Measurements on bulk YN (Fm-3m) find a smallest direct gap of 1.45 eV (powder, optical absorption edge). At the HSE06 level, the rocksalt yttrium mononitride (110) surface (8.6 Å slab) shows a theoretical min. direct gap of 0.851 eV.
At the PBEsol level, neutral antisite Se on the Ga sublattice (next to 1 Al, 2 S and 1 Se) in a sheet of AlGa$_{5}$Se$_{3}$S$_{3}$ (36-site supercell) (remark: doubtful) shows a conduction band minimum below the vacuum level of 5.56 eV.
According to r2SCAN, neutral antisite Co on the S sublattice (4-fold site) in Co$_{9}$S$_{8}$ (nonacobalt octasulfide) (I4/mmm, #139) (34-atom cell, Co-rich growth conditions) (remark: doubtful: it includes the strain energy of another functional's geometry) has an E$_{f}$ of 3.11 eV.
At the PET-OMat-S (machine-learned potential) level, Si substituting for Ga in GaAl2N3 (P3m1) (1 in 4) shows a ΔE$_{sub}$ of -0.71 eV.
According to PET-OMat-S (machine-learned potential), Pd$_{2}$Ni$_{3}$ (C2/m, #12) has a modulus of rigidity (Hill average) of 61.41 GPa, a Hill Young's modulus E$_{H}$ of 165.6 GPa, a Poisson's ratio (Voigt–Reuss–Hill average) of 0.348, a longitudinal sound speed in the polycrystalline material of 5.096 km s⁻¹, a S-wave velocity of the polycrystalline material of 2.459 km s⁻¹ and a Debye temperature from elastic constants of 352.5 K.
Experiment gives WSi2 (I4/mmm) a work function of 4.62 eV. At the PBE level, the C11b tungsten silicide (110) surface (11.3 Å slab) shows a vacuum work function of 4.30 eV.
According to r2SCAN, the CaC2-type lutetium dicarbide (100) surface (5.3 Å slab) has a density of states N(E) averaged over approximately E$_{F}$ ± 0.2 eV of 0.292 states/eV per atom.
At the PBE level, Ga$_{3}$NAs$_{2}$ (Cm, #8) shows an E$_{f}$ of -0.16 eV atom⁻¹.
When bulk Sc2O3 (Ia-3) is measured, the band gap is 5.7 eV. According to WC, the A-type scandium(III) oxide (0001) surface (16.7 Å slab) has a theoretical min. direct gap of 3.991 eV.
At the r2SCAN level, Na$_{2}$PtH$_{6}$ (Fm-3m, #225) shows a V/N of 10.6 Å³ per atom.
According to AM05, Sc$_{5}$AlN$_{6}$ (C2/m, #12) has a theoretical gap between the highest occupied and lowest unoccupied levels of 0.066 eV.
At the PBE level, an In dopant on a Sn site in TiSnSe (P3m1, #156) (x_In = 25%) shows a density of states N(E) averaged over approximately E$_{F}$ ± 0.4 eV of 0.617 states/eV per atom.
At the PET-OMat-S+D3(BJ) (machine-learned potential) level, neutral antisite Se on the Mo sublattice (site 2 of 4) in Mo$_{4}$S$_{7}$Se (P3m1, #156) (48-atom supercell, referenced to the pure elements) shows an E$_{f}$ of 5.82 eV.
As measured, Ba2YNbO6 (Fm-3m) has a band gap of 3.8 eV (powder, diffuse reflectance). At the WC level, cubic double perovskite barium yttrium niobate shows a theoretical min. direct gap of 2.913 eV.
When MgO (Fm-3m) is measured, the ionisation energy is 9.1 eV (UPS). At the PBE level, the (001) surface plane of MgO (magnesia) (Fm-3m, #225) (17.0 Å slab) shows a VBM depth below vacuum of 5.23 eV.
According to PBE, a Ga dopant on an In site in TaInSe$_{2}$ (P-6m2, #187) (x_Ga = 11.1%) has a density of states N(E) averaged over approximately E$_{F}$ ± 0.4 eV of 0.451 states/eV per atom.
At the PBEsol level, a neutral Ge vacancy in GeC2Si5 (Amm2) (32-atom cell) (remark: doubtful: the average over energy may be far from the value at the Fermi level itself, and can even change the other way) shows a density of states N(E) averaged over approximately E$_{F}$ ± 0.4 eV of 0.175 states/eV per atom.
According to HSE06@PBE, a neutral Te vacancy defect (next to 1 Cd and 3 Hg) in CdHgZnTe$_{3}$ (P3m1, #156) (24-site supercell) has a theoretical largest gap near E$_{F}$ of 1.532 eV and a theoretical gap between the highest occupied and lowest unoccupied levels of 1.532 eV.
At the optB88-vdW level, ZnCdO$_{2}$ (P4/mmm, #123) (remark: doubtful) shows a density of states N(E) averaged over approximately E$_{F}$ ± 0.4 eV of 0.036 states/eV per atom.
At the r2SCAN+D3(BJ) level, a sheet of HfZrS3Te (Cm) (1 layer) shows a cleaving energy of 0.30 J m⁻².
At the PBE level, the (010) surface plane of HfZrO$_{4}$ (hafnium zirconate) (P2$_{1}$/m, #11) (5.4 Å slab) shows a theoretical band gap of 3.02 eV.
Experiment gives SiO2 (P41212) a volume of 14.27 Å³/atom (296 K, diffraction). At the SevenNet-0+D3(BJ) (machine-learned potential) level, α-cristobalite silicon dioxide (P4$_{1}$2$_{1}$2, #92) shows a V/N of 13.9 Å³ per atom.
At the PBE level, the Cu$_{2}$GeSe$_{4}$ (101) surface (I-42m, #121) (4.8 Å slab) (remark: doubtful: it includes the strain energy of another functional's geometry) shows a specific surface energy of 0.30 J m⁻².
According to r2SCAN, a Cd dopant on an Au site (site 3 of 3) in AgCuAu$_{3}$Sn$_{3}$ (Pm, #6) (x_Cd = 16.7%) has a density of states N(E) averaged over approximately E$_{F}$ ± 0.4 eV of 0.370 states/eV per atom.
According to PBEsol, Zr5CN4 (R-3m) has an E$_{f}$ of -1.78 eV atom⁻¹.
At the PBE level, a neutral In vacancy defect (site 2 of 2) in InGaAlN$_{3}$ (P3m1, #156) (36-site supercell) shows an average nearest-neighbor outward relaxation at the defect site of 0.066 Å and a largest displacement magnitude among host-lattice atoms of 0.183 Å.
According to PET-MAD-S 1.6 (machine-learned potential), ZnCd$_{4}$S$_{4}$Se (Cm, #8) has a bulk elastic modulus of 60 GPa.
According to LDA, the (010) surface plane of AgInS$_{2}$ (AIS) (Pna2$_{1}$, #33) (8.2 Å slab) has a conduction band minimum below the vacuum level of 4.88 eV.
According to r2SCAN, the orthorhombic calcium dichloride (010) surface (Pnnm, #58) (9.7 Å slab) has an average nearest-neighbor distance ⟨d$_{NN}$⟩ of 2.698 Å, a slab thickness d between the centres of the outermost atoms of 8.838 Å and a separation of the closest pair of atoms of 2.658 Å.
According to PBE+D3(BJ), a Zn dopant on a Mg site (next to 6 Cd and 6 Mg) in Mg$_{2}$Cd (Cmcm, #63) (1 out of 24) (remark: doubtful: it includes the strain energy of another functional's geometry) has a ΔE$_{sub}$ of 0.28 eV.
According to PBE, the WMo (010) surface (Cmmm, #65) (4.5 Å slab) has a density of states N(E) averaged over approximately E$_{F}$ ± 0.2 eV of 1.062 states/eV per atom.
According to SevenNet-l3i5 (machine-learned potential), In3P2As (I-4m2) has a C$_{44}$ of 34.43 GPa.